Rh2O3(II)-type Fe₂O₃(101) surface (Pbcn, #60), top layer O, then Fe, from the bulk band edges | HSE | ionization potential: 7.2 eV [observed: Fe2O3 (hematite (alpha, corundum type), R-3c): ionisation energy = 6.6 eV (film, photoelectron spectroscopy)]
ordered In₁.₇₅Ga₀.₂₅O₃(001) surface (C2/c, #15), top layer InO₂, then InGaO₂, from the bulk band edges | HSE | ionization potential: 7.0 eV
GeLaS₃(001) surface (P2₁/c, #14), top layer S, then GeS, from the bulk band edges | HSE | ionization potential: 6.4 eV
AgLaO₈Se₂(010) surface (P1̄, #2), top layer O, then O and AgO, from the bulk band edges | r²SCAN | ionization potential: 7.0 eV
BaO₆Sb₂(101̄1) surface (P3̄1m, #162), top layer 2 O, then Sb, from the bulk band edges | HSE | ionization potential: 8.5 eV
ordered Hg₀.₅Cd₀.₂₅Zn₀.₂₅S(001) surface (I4̄2m, #121), top layer half a plane of Hg, then 2 S, from the bulk band edges | r²SCAN | ionization potential: 5.7 eV
ordered AlSb₀.₂₅As₀.₇₅(210) surface (P4̄3m, #215), top layer half a plane of SbAs, then Al, from the bulk band edges | r2SCAN+rVV10 | ionization potential: 5.7 eV
PdSeO4 (C2/c), (11-1) surface, ending in O (out of SeO2) over SeO (out of SeO2) and O, from the bulk band edges | HSE | ionization potential: 8.2 eV
BaCF₂O₃Zn(101̄0) surface (P6₃/m, #176), top layer half a plane of Ba, then O, from the bulk band edges | r²SCAN | ionization potential: 6.2 eV
MgN₂Ti(112̄6) surface (R3̄m, #166), top layer N, then MgTi, from the bulk band edges | HSE | ionization potential: 5.0 eV
ferroelectric Al₂BaO₄(0001) surface, top layer Ba₃O₃, then BaO, from the bulk band edges | r²SCAN | ionization potential: 5.0 eV
Br₅Te₄U(001) surface (P1̄, #2), top layer Br, then Br and Br, from the bulk band edges | r2SCAN+rVV10 | ionization potential: 6.1 eV